HSE06 gives Fe5 O16 P4 (space group P-1) a calculated E<sub>g</sub> (direct) of 0.90 eV. HSE06 gives Ba2 Hf1 S4 (space group I4/mmm) a calculated E<sub>g</sub> (direct) of 1.78 eV and a calculated SOC-corrected band gap of 1.62 eV. In experiments on CaMg2N2 (P-3m1), the band gap is 3.2 eV (trigonal P-3m1, powder, 300 K, diffuse reflectance). HSE06 predicts that CaMg<sub>2</sub>N<sub>2</sub> (calcium magnesium nitride) (space group P-3m1) has a calculated E<sub>g</sub> (direct) of 3.27 eV, a density of 2.97 g/cm^3 and an energy relative to competing phases of -46 meV/atom. HSE06 predicts that Ag1 Cu1 Si1 Te4 Zn1 (space group I-4) has a calculated E<sub>g</sub> (direct) of 1.61 eV and a calculated SOC-corrected band gap of 1.40 eV. HSE06+D3 gives AgZnGaSe3 (space group Cm) a calculated E<sub>g</sub> (direct) of 1.24 eV, a calculated SOC-corrected band gap of 1.20 eV, a density of 5.68 g/cm^3 and an energy relative to competing phases of 21 meV/atom. r2SCANh predicts that orthorhombic Sr2Ge (space group Pnma) has a calculated E<sub>g</sub> (direct) of 1.04 eV, a calculated SOC-corrected band gap of 1.03 eV, a density of 4.07 g/cm^3 and an energy relative to competing phases of -61 meV/atom. HSE06 predicts that Al4 Ga2 O9 (space group P-3c1) has a calculated E<sub>g</sub> (direct) of 6.68 eV and a calculated SOC-corrected band gap of 6.62 eV. HSE06 gives In2 P2 Sr1 (space group P6<sub>3</sub>/mmc) a calculated E<sub>g</sub> (direct) of 1.02 eV. HSE06 gives Cu1 Ga1 Te4 Zn2 (space group I-42m) a calculated E<sub>g</sub> (direct) of 1.68 eV, a density of 5.67 g/cm^3 and an energy relative to competing phases of 3 meV/atom. HSE06 predicts that Ge2 Na6 Se7 (space group C2/c) has a calculated E<sub>g</sub> (direct) of 2.68 eV and a calculated SOC-corrected band gap of 2.62 eV. HSE06 gives Sr2ScRuO6 (space group C2/m) a calculated E<sub>g</sub> (direct) of 2.27 eV. HSE06 gives Ba2 S4 Sn1 (space group P2<sub>1</sub>/c) a calculated E<sub>g</sub> (direct) of 3.02 eV and a calculated SOC-corrected band gap of 3.01 eV. HSE06 predicts that As1 In1 Te1 (space group Pnma) has a calculated E<sub>g</sub> (direct) of 0.77 eV and a calculated SOC-corrected band gap of 0.70 eV. Experimentally, As2O3 (monoclinic, P21/c) has a band gap of 4.0 eV. HSE06 predicts that As<sub>2</sub>O<sub>3</sub> (arsenic(III) oxide) (space group P2<sub>1</sub>) has a calculated E<sub>g</sub> (direct) of 4.76 eV. HSEsol predicts that KLuMgSe3 (space group Cmcm) has a calculated E<sub>g</sub> (direct) of 3.31 eV, a calculated SOC-corrected band gap of 3.13 eV, a density of 4.81 g/cm^3 and an energy relative to competing phases of 66 meV/atom. HSE06 gives Er1 O4 Sb1 (space group P-1) (remark: 4f levels left out) a calculated E<sub>g</sub> (direct) of 4.38 eV. Measurements on YbO (Fm-3m) find a band gap of 0.25 eV (film, optical absorption). HSE06 predicts that rock-salt ytterbium monoxide has a calculated E<sub>g</sub> (direct) of 0.75 eV. HSE06+D3 predicts that Be1 Cu2 Sn1 Te4 (space group I-4) has a calculated E<sub>g</sub> (direct) of 1.20 eV, a calculated SOC-corrected band gap of 0.67 eV, a density of 6.17 g/cm^3 and an energy relative to competing phases of -1 meV/atom. HSE06 predicts that ordered Sr<sub>0.25</sub>Ca<sub>0.75</sub>O (space group R-3m) has a calculated E<sub>g</sub> (direct) of 5.38 eV, a calculated SOC-corrected band gap of 5.03 eV, a density of 3.86 g/cm^3 and an energy relative to competing phases of 20 meV/atom. HSE06 predicts that Ag2 Br1 N1 O3 (space group Pnma) has a calculated E<sub>g</sub> (direct) of 3.44 eV and a calculated SOC-corrected band gap of 3.10 eV. HSE06 gives SrCa5O6 (space group C2/m) a calculated E<sub>g</sub> (direct) of 5.48 eV, a calculated SOC-corrected band gap of 5.18 eV, a density of 3.70 g/cm^3 and an energy relative to competing phases of 18 meV/atom. HSE06 predicts that HoRhO3 (space group Pnma) (remark: 4f levels left out) has a calculated E<sub>g</sub> (direct) of 2.70 eV. HSE06 predicts that clinopyroxene CaZnGe<sub>2</sub>O<sub>6</sub> has a calculated E<sub>g</sub> (direct) of 4.70 eV, a density of 4.76 g/cm^3 and an energy relative to competing phases of 18 meV/atom. HSE06 predicts that Ag2 Ca3 Cl8 (space group R-3m) has a calculated E<sub>g</sub> (direct) of 4.82 eV.